Simulation summary

Task: estimate the MACE-MPA-0 (machine-learned potential) result for Al4In2P3Sb3 (P3m1).
Answer: E_f -0.2 eV/atom

Task: estimate the r²SCAN+D4 result for GaMg2LiS4 (I-42m).
Answer: volume per atom 21 Å³ per atom

Measurements on MgS (Fm-3m) find a volume of 17.61 Å³/atom (diffraction).
Q: What does PBEsol give for MgS (P4_2/mnm)?
A: The volume per atom is 24 Å³ per atom.

Task: estimate the LDA result for VGeSi (I4mm).
Answer: lowest Γ-point phonon frequency excluding acoustic modes (imaginary reported as negative) 221.6 cm-1

Q: What does PET-MAD-S 1.6 (machine-learned potential) give for SnSi2Ge4C (Pm)?
A: The aggregate compressional wave velocity V_P is 5.410 km s⁻¹, the aggregate shear-wave velocity V_S is 3.150 km s⁻¹ and the Debye temperature from elastic constants is 381.7 K.

Task: estimate the HSEsol result for AlCuTa (Imma).
Answer: DOS near E_F (about ±0.4 eV) 0.394 states/eV per atom

Q: What does PBEsol give for Sc2MgZn (P4/mmm) (on the lattice of Sc2AgZn)?
A: The in-plane ρλ product is 11.20 10⁻¹⁶ Ω m² and the ρ_0λ along c is 12.65 10⁻¹⁶ Ω m².

Task: estimate the HSE06 result for GaIn2Zr (I4/mmm) (at a pressure of 0.5 GPa).
Answer: DOS near E_F (about ±0.2 eV) 0.257 states/eV per atom and average v_F 8.449 10⁵ m/s

Q: What does r2SCAN give for CdGaSbTe (R3m) (+2.25% biaxial strain in the (0001) plane, other dimensions held)?
A: The strain energy is 10.05 meV/atom and the mean in-plane stress (negative in compression) is 2.116 GPa.

Q: What does LDA give for FeB (P-6m2) (+2.25% biaxial strain parallel to (11-20), zero out-of-plane strain) (remark: without LO-TO splitting)?
A: The highest optical phonon frequency at Γ is 602 cm-1.

Task: estimate the r2SCAN result for LuLa3O6 (P3m1) (uniaxial [0001] strain of +2.4%) (remark: without LO-TO splitting).
Answer: highest optical phonon frequency at Γ 540 cm-1

Q: What does HISS give for Pb5SnSe6 (P-31m)?
A: The computed electronic band gap is 0.0 eV.